DFT results

B19 TiPd (No. 51) | DFT-r2SCAN | lattice constant a: 4.561 Å | lattice constant b: 2.778 Å | lattice constant c: 4.875 Å | density: 8.297 g/cm³ | mean distance to the nearest neighbour: 2.722 Å | shortest distance from Ti to its first shell of neighbours: 2.722 Å; vs measured: a = 4.56 Å (powder, X-ray diffraction, on the paper's own axes)
Lu₃CuO₆ (No. 2), uniaxial [100] strain of +2% | DFT-HSE06 | lattice constant a: 3.542 Å | lattice constant b: 5.304 Å | lattice constant c: 6.749 Å | density: 9.184 g/cm³ | mean distance to the nearest neighbour: 2.006 Å | shortest distance from O to its first shell of neighbours: 1.823 Å
HfNbCSn (No. 186) | DFT-r2SCAN | lattice constant a: 3.262 Å | lattice constant c: 14.30 Å | density: 10.13 g/cm³ | mean distance to the nearest neighbour: 2.423 Å
LaCuIn₃ (No. 107) | DFT-r2SCAN | lattice constant a: 4.559 Å | lattice constant c: 11.51 Å | density: 7.589 g/cm³ | mean distance to the nearest neighbour: 2.735 Å
AgAlSe₂ (No. 84) | DFT-r2SCAN | lattice constant a: 6.264 Å | lattice constant c: 6.120 Å | density: 4.050 g/cm³ | mean distance to the nearest neighbour: 2.438 Å; vs measured: AgAlSe2 (chalcopyrite, I-42d): density = 5.07 g/cm³ (X-ray)
Nb₅Pd (No. 65), -1% biaxial strain parallel to (010) | DFT-r2SCAN | lattice constant a: 4.613 Å | lattice constant b: 13.65 Å | lattice constant c: 3.287 Å | density: 9.160 g/cm³ | mean distance to the nearest neighbour: 2.796 Å | shortest distance from Nb to its first shell of neighbours: 2.765 Å
Ba₃CoN₂O (No. 123) | DFT-r2SCAN | lattice constant a: 4.061 Å | lattice constant c: 9.241 Å | density: 5.609 g/cm³ | mean distance to the nearest neighbour: 2.311 Å
Ag₂CdGeTe₂Se₂ (No. 5), +1.5% biaxial strain parallel to (100) | DFT-r2SCAN | lattice constant a: 13.57 Å | lattice constant b: 6.226 Å | lattice constant c: 6.198 Å | density: 5.744 g/cm³ | mean distance to the nearest neighbour: 2.555 Å | shortest distance from Ag to its first shell of neighbours: 2.631 Å
L12 VCo₃ | DFT-r2SCAN | lattice constant a: 3.476 Å | density: 9.005 g/cm³ | mean distance to the nearest neighbour: 2.458 Å; vs measured: a = 3.562 Å (polycrystal, X-ray diffraction)
KAuO₂ (No. 63), -1.5% biaxial strain parallel to (001) | DFT-r2SCAN | lattice constant a: 4.168 Å | lattice constant b: 11.81 Å | lattice constant c: 6.035 Å | density: 5.992 g/cm³ | mean distance to the nearest neighbour: 2.161 Å | shortest distance from O to its first shell of neighbours: 2.004 Å; vs measured: unstrained KAuO2 (Pmmm): density = 7.06 g/cm³ (X-ray powder diffraction)
Al₂BiSbTe₄ (No. 10), external pressure of 2 GPa | DFT-r2SCAN | lattice constant a: 6.998 Å | lattice constant b: 4.035 Å | lattice constant c: 8.020 Å | density: 6.859 g/cm³ | mean distance to the nearest neighbour: 2.928 Å | shortest distance from Bi to its first shell of neighbours: 3.219 Å
ordered Mg₀.₅Zn₀.₅O (No. 160), uniaxial [112̄0] strain of -1.5% | DFT-r2SCAN | lattice constant a: 3.235 Å | lattice constant c: 15.76 Å | density: 4.293 g/cm³ | mean distance to the nearest neighbour: 1.963 Å | shortest distance from Zn to its first shell of neighbours: 1.972 Å | longest distance from Zn to its first shell of neighbours: 1.983 Å
ordered Cu₂ZnSiSe₂.₅S₁.₅ (No. 1) | DFT-r2SCAN | lattice constant a: 6.297 Å | lattice constant b: 6.660 Å | lattice constant c: 7.584 Å | density: 4.867 g/cm³ | mean distance to the nearest neighbour: 2.250 Å | shortest distance from Cu to its first shell of neighbours: 2.258 Å
PbLaAgSeTe2 (Cmcm) | DFT-r2SCAN | lattice constant a: 4.457 Å | lattice constant b: 14.66 Å | lattice constant c: 11.18 Å | density: 7.169 g/cm³ | mean distance to the nearest neighbour: 2.887 Å
NbCoMo₄ (No. 35), +0.8% biaxial strain parallel to (001) | DFT-r2SCAN | lattice constant a: 3.263 Å | lattice constant b: 4.352 Å | lattice constant c: 12.83 Å | density: 9.763 g/cm³ | mean distance to the nearest neighbour: 2.598 Å | shortest distance from Co to its first shell of neighbours: 2.470 Å
YScRuAg (No. 99) | DFT-r2SCAN | lattice constant a: 3.339 Å | lattice constant c: 7.135 Å | density: 7.156 g/cm³ | mean distance to the nearest neighbour: 2.861 Å
KLiHgF₆ (No. 149) | DFT-r2SCAN | lattice constant a: 5.370 Å | lattice constant c: 5.792 Å | density: 4.140 g/cm³ | mean distance to the nearest neighbour: 2.093 Å
Ag₂VPO₆ (No. 12), external pressure of 6 GPa | DFT-r2SCAN | lattice constant a: 11.92 Å | lattice constant b: 6.189 Å | lattice constant c: 6.170 Å | density: 5.748 g/cm³ | mean distance to the nearest neighbour: 1.705 Å | shortest distance from P to its first shell of neighbours: 1.520 Å; vs measured: Ag2VPO6 (C2/m): a = 12.431, b = 6.298, c = 6.3 Å (single crystal, single-crystal X-ray diffraction, on the paper's own axes)
TiCuAl₆ (No. 123) | DFT-r2SCAN | lattice constant a: 3.901 Å | lattice constant c: 7.959 Å | density: 3.746 g/cm³ | mean distance to the nearest neighbour: 2.753 Å
hexagonal La2O3 (P-3m1) | DFT-r2SCAN | lattice constant a: 3.935 Å | lattice constant c: 6.126 Å | density: 6.585 g/cm³ | mean distance to the nearest neighbour: 2.438 Å | shortest distance from La to its first shell of neighbours: 2.366 Å | longest distance from La to its first shell of neighbours: 2.727 Å; vs measured: a = 3.938, c = 6.136 Å (hexagonal, precipitate in Ti alloy), density = 6.58 g/cm³
Bi₃SbSe₂Te₄ (No. 160), uniaxial [11̄00] strain of +0.75% | r²SCAN+D3(BJ) | lattice constant a: 4.306 Å | lattice constant c: 60.63 Å | density: 7.285 g/cm³ | mean distance to the nearest neighbour: 3.000 Å | shortest distance from Bi to its first shell of neighbours: 2.886 Å | longest distance from Bi to its first shell of neighbours: 3.269 Å
ZrVSn (No. 139) | DFT-r2SCAN | lattice constant a: 3.937 Å | lattice constant c: 15.16 Å | density: 7.372 g/cm³ | mean distance to the nearest neighbour: 2.802 Å | mean distance from Zr to its 5 nearest neighbours: 2.895 Å
Ni8Sn (I4/mmm) | DFT-r2SCAN | lattice constant a: 7.572 Å | lattice constant c: 3.592 Å | density: 9.487 g/cm³ | mean distance to the nearest neighbour: 2.437 Å | shortest distance from Ni to its first shell of neighbours: 2.407 Å | longest distance from Ni to its first shell of neighbours: 2.628 Å
Mg2PdO4 (Cmmm) | DFT-r2SCAN | lattice constant a: 5.951 Å | lattice constant b: 8.486 Å | lattice constant c: 3.001 Å | density: 4.799 g/cm³ | mean distance to the nearest neighbour: 2.036 Å
ordered BaAgAs₀.₅Sb₀.₅ (No. 187) | DFT-r2SCAN | lattice constant a: 4.755 Å | lattice constant c: 9.157 Å | density: 6.364 g/cm³ | mean distance to the nearest neighbour: 3.004 Å
B₃P₂Sb (No. 44) | DFT-r2SCAN | lattice constant a: 3.362 Å | lattice constant b: 10.10 Å | lattice constant c: 4.782 Å | density: 4.422 g/cm³ | mean distance to the nearest neighbour: 2.002 Å | mean distance from P to its 4 nearest neighbours: 1.988 Å
K₂Li₂PbO₄ (No. 12) | DFT-HSE06 | lattice constant a: 12.13 Å | lattice constant b: 3.371 Å | lattice constant c: 6.335 Å | density: 4.975 g/cm³ | mean distance to the nearest neighbour: 2.159 Å | β of the conventional cell: 110.6 °
Au₂AgZn (No. 123), external pressure of 9 GPa | DFT-r2SCAN | lattice constant a: 2.953 Å | density: 15.13 g/cm³ | mean distance to the nearest neighbour: 2.699 Å | shortest distance from Ag to its first shell of neighbours: 2.850 Å | longest distance from Ag to its first shell of neighbours: 2.953 Å | change in volume: -5.698 %
ZrTi₂AgN (No. 123), uniaxial [110] strain of -1% | DFT-r2SCAN | lattice constant a: 4.140 Å | lattice constant c: 4.459 Å | density: 6.711 g/cm³ | mean distance to the nearest neighbour: 2.269 Å | shortest distance from Ag to its first shell of neighbours: 2.907 Å | longest distance from Ag to its first shell of neighbours: 3.042 Å
Ti₂ZnN MAX phase, +2% biaxial strain parallel to (0001) | DFT-r2SCAN | lattice constant a: 3.064 Å | lattice constant c: 13.18 Å | density: 5.426 g/cm³ | mean distance to the nearest neighbour: 2.268 Å | shortest distance from N to its first shell of neighbours: 2.086 Å | longest distance from N to its first shell of neighbours: 2.086 Å
WMn₂Pt (No. 123) | DFT-PBEsol | lattice constant a: 3.798 Å | lattice constant c: 3.584 Å | density: 15.70 g/cm³ | mean distance to the nearest neighbour: 2.611 Å | shortest distance from Mn to its first shell of neighbours: 2.611 Å | longest distance from Mn to its first shell of neighbours: 2.686 Å
ordered PbSbO₂Br₀.₅Cl₀.₅ (No. 38), uniaxial [001] strain of -0.8% | DFT-r2SCAN | lattice constant a: 5.488 Å | lattice constant b: 5.677 Å | lattice constant c: 12.52 Å | density: 7.130 g/cm³ | mean distance to the nearest neighbour: 2.406 Å | shortest distance from Cl to its first shell of neighbours: 3.160 Å